With r2SCAN, we obtain for Mg2Ta2O7 (space group C2/m) a V/N of 13.5 Å^3/atom.
Calculations on ScAsS (space group Pnma) with r2SCAN yield a bulk elastic modulus of 54 GPa.
Calculations on spinel zinc indate (space group Fd3̄m) with AMSET (on r²SCAN's bands) yield a photodiode electron mobility μ_n of 345.4 cm²/(V s) and a μ_h (photodiode) of 9.6 cm²/(V s).
Calculations on MnP-type iron arsenide with r2SCAN yield a net magnetization of 0.00 Bohr magnetons per atom.
With PBEsol, we obtain for CoLaSb₂ (space group P4/nmm) a V/N of 23.4 Å^3/atom.
Calculations on Mg3SeS2 (space group C2/c) with HSE06 yield a calculated direct gap E_g^dir of 3.42 eV.
Calculations on Sn₄SbTe₇ (space group P3̄m1) with r²SCAN+rVV10 yield a calculated band gap E_g of 0.00 eV.
Calculations on CaMgO2 (space group P-4m2) with HSE06 yield a ΔH_f of -2.66 eV per atom.
With r2SCAN, we obtain for CrB-type vanadium monoboride (space group Cmcm) a ρ of 5.72 g/cm^3, an E_compound − E_competing phases of -56 meV atom⁻¹, a cohesion energy of 6.35 eV per atom and an electronic density of states at the Fermi level N(E_F) of 0.28 per eV per atom. In experiments on VB (Cmcm), the density is 5.62 g/cm³ (X-ray density).
With r2SCAN, we obtain for the (310) surface of Mg2GeO4 (space group Fd-3m) an E_surf of 1.86 J/m^2.
Calculations on Mg2Ge2As3P (space group C2) (gap: own, wavelength: 800, thickness: 500) with r²SCAN with independent particles and r²SCANh's gap, where absorption reaches 1 per μm yield an optical absorption edge taken at α = 1 μm⁻¹ of 2.16 eV.
Calculations on the (100) face of neodymium diantimonide (NdSb₂) (space group Cmce) with r²SCAN+rVV10 yield an E_surf of 0.86 J/m^2.
With r2SCAN, we obtain for ZnAu₂Li₆ (space group P3̄m1) a ΔH_f of -0.34 eV per atom.
Calculations on C40 niobium disilicide (space group P6₂22) with r2SCAN yield a G of 152 GPa and a Young's modulus of 358 GPa. Experimentally, it has a shear modulus of 153.2 GPa (single crystal, resonant ultrasound spectroscopy) and a Young's modulus of 362.8 GPa.
Calculations on full-Heusler SnHfNi₂ (space group Fm3̄m) with PBEsol yield a net magnetization of 0.00 Bohr magnetons per atom.
Calculations on MnMgAg₂O₄ (space group P2/c) (temperature: 300) with Boltzmann equation in r²SCAN yield a mean fractional phonon linewidth ⟨Γ/ω⟩ at T = 300 K from r²SCAN of 0.8 % and a relative coherence contribution to the lattice thermal conductivity at 300 K (BTE, r2SCAN) of 2.14 %.
Calculations on spinel Sc₂CdSe₄ with HSE06 yield a calculated direct gap E_g^dir of 1.37 eV.
With r2SCAN, we obtain for GaCu₂Y₃(011̄3) (space group P3̄m1) an E_surf of 1.22 J/m^2.
With PBEsol, we obtain for AuAl (space group P21/m) a G of 40 GPa and a Young's modulus of 108 GPa.
Calculations on PbAu(112̄1) (space group P6₃/mmc) with r2SCAN yield an E_surf of 0.60 J/m^2.
With r2SCAN, we obtain for pyrite-type platinum diphosphide (space group Pa3̄) a G of 133 GPa and a Young's modulus of 324 GPa.
With r²SCAN+U, we obtain for UCaLiF₈ (space group I4̄) a calculated direct gap E_g^dir of 1.77 eV.
With Boltzmann equation in r²SCAN, with Mg's mass set to 114.8, we obtain for wolframite-type MgWO4 (space group P2/c) (temperature: 300, grain: 20, mass of: Mg, mass: 114.8) a Tr(κ_ph)/3 at T = 300 K from the phonon Boltzmann equation at the r2SCAN level, with one atomic species assigned a different mass of 7.24 W/mK, a phonon thermal conductivity κ_ph in the highest-κ direction at 300 K, from the Boltzmann equation with r2SCAN and a modified mass for one element of 10.31 W/mK, a lattice thermal conductivity along the least conductive direction at 300 K (BTE, r2SCAN, one element's atomic mass modified) of 4.81 W/mK, a κ_lat anisotropy ratio (max/min) at 300 K from the r2SCAN phonon BTE with mass substitution on a single element of 2.14, a direction-averaged κ_L at 300 K without isotope scattering (r2SCAN phonon BTE, modified atomic mass for one element) of 7.39 W/mK and a mean relative phonon linewidth at 300 K (BTE, r2SCAN, one element's mass changed) of 1.60 %.
Calculations on GaCo₄Fe₃ (space group P4̄m2) (double counting: fixed, bands: r2scan, kelvin: 600) with r²SCAN+DMFT at 600 K with a fixed double counting yield a relative change in resistivity for a tenfold reduction in the assumed scattering rate of 6 %, a paramagnetic-state power factor at 600 K from dynamical mean-field theory of 0.0 μW/(cm K²) and a paramagnetic DMFT electronic thermal conductivity at 600 K of 15.0 W/mK.